First-principles data

TaNbC2 (P-6m2) (-2.4% biaxial strain in the (0001) plane, other dimensions held) was studied in PET-OMat-S (machine-learned potential), where its lowest optical-branch frequency at the BZ center (negative for an imaginary mode) equals 138.3 cm^-1. When LiNbO3 (rhombohedral, R3c) is measured, the formation enthalpy is -1342 kJ/mol (powder, 298 K, oxide melt solution calorimetry with thermochemical cycle). paraelectric lithium metaniobate (R-3c, no. 167) was studied in r2SCAN+rVV10 (remark: doubtful: it includes the strain energy of another functional's geometry), where its ΔH_f equals -2.71 eV atom⁻¹. Within PBEsol, Ga2AlIn3As6 (P31m, no. 157) is found to have a G_VRH of 31.21 GPa, a polycrystalline Young's modulus (Hill) of 79.92 GPa, an elastic stiffness coefficient c11 of 104.3 GPa, an elastic stiffness coefficient c12 of 42.81 GPa, an elastic stiffness coefficient c13 of 31.23 GPa and an elastic stiffness coefficient c33 of 127.5 GPa. SnGeSi4 (Cm, no. 8) ([100] axis strained uniaxially by +0.8%) was studied in PBEsol, where its volume equals 24.5 Å³/atom. Within PET-OMAD-S (machine-learned potential), Ge2Bi2Te5 (Cm) (+3% biaxial strain in the (010) plane) is found to have a volume of 33.1 Å³/atom. Within optB88-vdW, TiNb3Al2C2 (P-3m1) (+2% biaxial strain in the (0001) plane, other dimensions held) is found to have a DOS within ~0.4 eV of E_F of 0.413 states/eV per atom. Cu3ScSe3 (R-3, no. 148) (ε_biax = -1.5% in the (0001) plane) was studied in r2SCAN+rVV10, where its theoretical energy gap equals 0.96 eV. Experimentally, NbO2 (I41/a) has a volume of 11.68 Å³/atom (diffraction). rutile niobium(IV) oxide (P42/mnm, no. 136) was studied in SevenNet-l3i5 (machine-learned potential), where its volume equals 12.2 Å³/atom. Measurements on AlSb (F-43m) find a band gap of 1.6 eV (300 K). Within PBE, aluminium antimonide (I-4m2, no. 119) is found to have a theoretical energy gap of 0.00 eV. Within PBE, Nb3AlC2 (P63/mmc) is found to have a DOS within ~0.4 eV of E_F of 0.286 states/eV per atom. Hg2SeTe (P3m1, no. 156) was studied in PBE, where its volume equals 33.8 Å³/atom. A two-dimensional structure of germanium(II) sulfide (strained -0.5% along both in-plane axes) was studied in r2SCAN, where its E_vac − E_CBM equals 3.32 eV. SnAsF (P3m1, no. 156) (at 2 GPa) was studied in rev-vdW-DF2, where its theoretical energy gap equals 0.00 eV. tetragonal strontium magnesium tungstate (ε_biax = -1.2% in the (001) plane) was studied in PBE, where its lowest optical-branch frequency at the BZ center (negative for an imaginary mode) equals 51.60 cm^-1, its mean high-frequency relative permittivity equals 4.352, its orientationally averaged refractive index in the long-wavelength limit equals 2.086 and its optical anisotropy Δn (n_e − n_o) equals 0.019. KCaZrTaO6 (F-43m) (at 6 GPa) was studied in r2SCAN, where its theoretical energy gap equals 3.32 eV. MnCo (P-6m2, no. 187) was studied in PBE (remark: doubtful), where its volume equals 10.4 Å³/atom. Be4CdS3Se2 (R3m, no. 160) was studied in HSE03, where its theoretical lowest direct bandgap equals 2.928 eV. Within PBE0, Ti2CaBaO6 (P4/mmm, no. 123) (33% unlike-species pairs, P4/mmm ordering) (remark: doubtful: it includes the strain energy of another functional's geometry) is found to have a ΔE vs. Fm-3m order of -18.82 meV/atom. Experimentally, KLuS2 (R-3m) has a volume of 24.61 Å³/atom (301 K, diffraction). potassium lutetium sulfide (R-3m, no. 166) was studied in SevenNet-0 (machine-learned potential), where its volume equals 25.2 Å³/atom. Cu2InAlO4 (P-3m1) (+3.6% uniaxial strain along [1-100], other dimensions held) was studied in PBE (remark: without LO-TO splitting), where its maximum zone-center phonon frequency (no LO-TO splitting) equals 695 cm^-1. Tl2CaSi2 (P4mm, no. 99) (ε_biax = +1% in the (110) plane) was studied in PBEsol (remark: doubtful), where its DOS within ~0.2 eV of E_F equals 0.238 states/eV per atom. NiIr11 (P-6m2, no. 187) ([1-100] axis strained uniaxially by +2.4%) was studied in PBE (remark: doubtful), where its elastic strain energy equals 11.83 meV/atom. Ir2NiCu3 (P-3m1) was studied in PBE, where its DOS within ~0.2 eV of E_F equals 1.007 states/eV per atom, its spin polarization near the Fermi level equals -18.47 % and its largest atomic spin magnetic moment equals 0.602 Bohr magnetons. Within PBE, Ga3Y4BN8 (Pm, no. 6) is found to have an effective mass of electrons of 0.28 m0.